First-principles data

With HSE06, we obtain for RhCu₂In (No. 119) a density of states within about 0.2 eV of the Fermi level of 0.253 states/eV per atom and a mean Fermi velocity of 10.02 10⁵ m/s.
With r²SCAN-L, we obtain for HfV₂Rh₉ (No. 164) a density of states within about 0.4 eV of the Fermi level of 0.737 states/eV per atom.
With TASK, we obtain for Sr2B2S5 (P1) (remark: doubtful) an electron effective mass of 2.44 m_e.
Calculations on WCo₃Al₂ (No. 123) ((001) in-plane biaxial strain of +0.75%) with PBEsol yield a density of states within about 0.2 eV of the Fermi level of 0.476 states/eV per atom, an energy relative to the unstrained cell of 1.696 meV/atom and a mean in-plane stress, positive in tension of 2.970 GPa.
With HLE17, we obtain for MgScGaO4 (Imma) (remark: doubtful) a hole mass (harmonic mean over directions) of 1.271 m_e.
With r²SCAN+rVV10, we obtain for PtTeF2 (P21/m) a density of 8.736 g/cm³, a mean distance to the nearest neighbour of 2.163 Å, a lattice constant a of 5.854 Å, a lattice constant b of 3.591 Å, a lattice constant c of 7.016 Å and a β of the conventional cell of 111.6 °.
Calculations on VO₃ (No. 166) with vdW-DF yield a magnetic moment of 0.00 μB/atom.
Calculations on LuBiO₄ (No. 13) with PBEsol yield a formation energy of -2.06 eV/atom.
Calculations on Ba2CoAuN (P4/mmm) with SOGGA yield a formation energy of -0.55 eV/atom.
Calculations on MgTl₂SiSe₄ (No. 121) ((001) in-plane biaxial strain of +2%, no out-of-plane cell relaxation) with HSE06 yield a mean distance to the nearest neighbour of 2.582 Å, a shortest distance from Se to its first shell of neighbours of 2.295 Å and a longest distance from Se to its first shell of neighbours of 2.295 Å.
With PET-OMAD-S+D3(BJ) (machine-learned potential), we obtain for BaCa₃CdTe₅ (No. 8) a lowest optical phonon at the zone centre (negative if imaginary) of 46.78 cm⁻¹.
Calculations on Mg2Sc2Cd3Zn (P-4m2) with r²SCAN yield a resistivity at 300 K of 12.0 μΩ cm.
In experiments on unstrained Ta2Co (I4/mcm), a = 6.116, c = 4.969 Å (diffraction). Calculations on Ta₂Co (No. 140) ((001) in-plane biaxial strain of -3%) with r²SCAN yield a lattice constant a of 5.897 Å, a lattice constant c of 5.082 Å, a density of 15.82 g/cm³, a mean distance to the nearest neighbour of 2.547 Å, a shortest distance from Co to its first shell of neighbours of 2.541 Å and a longest distance from Co to its first shell of neighbours of 2.551 Å.
Calculations on Mg₃ZnO₄ (No. 12) ((010) in-plane biaxial strain of +1.6%, no out-of-plane cell relaxation) with r²SCAN yield an energy relative to the unstrained cell of 6.012 meV/atom and a mean in-plane stress, positive in tension of 6.476 GPa.
With r²SCAN, we obtain for CaInAlCl₅F (No. 1) a formation energy of -2.17 eV/atom.
Calculations on InGa4Sb5 (I-4m2) with r²SCAN yield a lowest optical phonon at the zone centre (negative if imaginary) of 39.92 cm⁻¹.
Calculations on KNaTe (No. 189) with r²SCAN yield a lattice constant a of 8.347 Å, a lattice constant c of 5.077 Å, a density of 3.084 g/cm³, a mean distance to the nearest neighbour of 3.311 Å and a mean distance from Na to its 12 nearest neighbours of 3.641 Å.
With r²SCAN, we obtain for Ti2Se3 (R-3c) a density of 5.329 g/cm³, a mean distance to the nearest neighbour of 2.550 Å, a lattice constant a of 6.396 Å, a lattice constant c of 17.56 Å and a mean distance from the Ti site to its 6 nearest neighbours of 2.586 Å.
Calculations on hexagonal delafossite YCuO₂ ((101̄0) in-plane biaxial strain of -0.8%) with WC yield a volume of 15.0 Å³/atom.
With LAK, we obtain for platinum monosulfide (No. 131) (shear strain of +1.5% between the [001] and [100] directions) an energy relative to the unstrained cell of 0.585 meV/atom and a shear stress of 0.483 GPa.
Calculations on Sr₆SnSiO₂ (No. 225) with r²SCAN0 yield a theoretical band gap of 0.91 eV.
Calculations on ZrTiNi₆ (No. 65) with vdW-DF yield a formation energy of -0.40 eV/atom.
Calculations on LuInOSe₂ (No. 129) with PBEsol+SOC yield a hole mass (harmonic mean over directions) of 0.287 m_e.
Calculations on Nb2FePtSn2 (I-42d) with PET-OMat-S (machine-learned potential) yield a bulk modulus of 167 GPa.